| crystal | symmetry | theory | result | expt. |
|---|---|---|---|---|
| FeCo3B4 | Pm | DFT-PBEsol | density of states at the Fermi level 0.392 states/eV per atom; spin polarization ratio near the Fermi energy -3.52 %; largest atomic spin magnetic moment 0.667 μB | - |
| LiPtGa₂ | Fm3̄m | PET-OMAD-S (machine-learned potential) | cell volume per atom 14.1 Å^3/atom | volume = 13.87 Å³/atom (diffraction) |